DFT results

Ruddlesden-Popper Sr2TiO4 (I4/mmm), +1.5% biaxial strain in the (100) plane by PBEsol (remark: without LO-TO splitting) → highest zone-center phonon 555 cm⁻¹; vs expt.: unstrained Sr2TiO4 (I4/mmm): highest zone-centre phonon = 578 cm⁻¹ (powder, Raman)